PET-OMat-S (machine-learned potential) run on GaHf₂N in P6₃/mmc, #194 finished: cell volume per atom = 15.6 A^3/atom
r²SCAN run on chalcopyrite AgTlSe2 in I-42d finished: cell volume per atom = 29.3 A^3/atom; vs measured: AgTlSe2 (P-31m): volume 28.01 Å³/atom (diffraction)
rVV10 run on MoW₃S₄Te₄ in P3m1, #156, (0001)-plane biaxial strain: -3% finished: cell volume per atom = 21.3 A^3/atom
mBEEF run on PbY in Cmcm, #63 finished: cell volume per atom = 28.9 A^3/atom
BEEF-vdW run on Sb₂Se₂BrCl in Cm, #8 finished: cell volume per atom = 32.4 A^3/atom
r²SCAN+D4 run on MgHg4Te5 in R3m finished: cell volume per atom = 34.7 A^3/atom
MACE-MPA-0 (machine-learned potential) run on NiV₅ in P2/m, #10 finished: cell volume per atom = 13.0 A^3/atom
HSE run on RhCuScSi₂ in I-4m2, #119 finished: cell volume per atom = 14.9 A^3/atom
HSE run on BiHgBa₂Sb in P2₁/m, #11 finished: cell volume per atom = 39.3 A^3/atom
r²SCAN run on SnSr₄S₅ in R-3m, #166 finished: cell volume per atom = 27.1 A^3/atom
SevenNet-0 (machine-learned potential) run on LaAuInGa2 in C2 finished: cell volume per atom = 22.6 A^3/atom
PET-OMat-S (machine-learned potential) run on hexagonal InGaO3 in P63/mmc finished: cell volume per atom = 12.0 A^3/atom; vs measured: volume 11.42 Å³/atom (diffraction)
GFN1-xTB (tight binding) run on Al₂GaP₂As in P3m1, #156 finished: cell volume per atom = 21.9 A^3/atom
HSE06+D3(BJ) run on Al2Cl2I3Br in P1 finished: cell volume per atom = 29.1 A^3/atom
optB88-vdW run on 3R-NbS₂, (0001)-plane biaxial strain: +1% finished: cell volume per atom = 20.2 A^3/atom
HISS run on Ga₂CuIr₂VTi₂ in P-4m2, #115 finished: cell volume per atom = 14.0 A^3/atom
N12 run on Mo₃Ta in P4/nmm, #129 finished: cell volume per atom = 15.9 A^3/atom
r²SCAN run on Cu₂BaGeS₃Se in P1, #1 finished: cell volume per atom = 23.0 A^3/atom
EAM (force field) run on AlCuNiZr in P6₃mc, #186 finished: cell volume per atom = 15.5 A^3/atom
PET-MAD-S 1.6 (machine-learned potential) run on Ta₂Cs₂TeSSe₄ in P1, #1 finished: cell volume per atom = 31.6 A^3/atom
HSE run on RhLiF₄ in Cmmm, #65, uniaxially strained by +1.2% along [010] finished: cell volume per atom = 11.6 A^3/atom
GGA-PBEsol run on CuAl4Si in R-3m finished: cell volume per atom = 16.7 A^3/atom
SOGGA11 run on PdAuMg in I4mm finished: cell volume per atom = 16.9 A^3/atom
DFT-LDA run on GaHg₂CuS₄ in I-4, #82 finished: cell volume per atom = 21.0 A^3/atom
PET-MAD-S 1.6 (machine-learned potential) run on HP3-SiS₂ finished: cell volume per atom = 22.4 A^3/atom; vs measured: volume 21.34 Å³/atom (diffraction)
r²SCAN+rVV10 run on AgScMnCl6 in P312 finished: cell volume per atom = 23.1 A^3/atom
HSE run on NbZrSi₂Sb₂ in P4mm, #99 finished: cell volume per atom = 19.0 A^3/atom
DFT-LDA run on La2ScCu in P4mm finished: cell volume per atom = 24.0 A^3/atom
r²SCAN run on AuCa₂O₂I in R-3m, #166 finished: cell volume per atom = 21.6 A^3/atom
r²SCAN run on In₂ScYN₄ in R-3m, #166 finished: cell volume per atom = 12.8 A^3/atom
r²SCAN run on Zn₂CdCaS₄ in Amm2, #38 finished: cell volume per atom = 23.5 A^3/atom
HISS run on Pb₉Gd₂La in P-3m1, #164 finished: cell volume per atom = 29.1 A^3/atom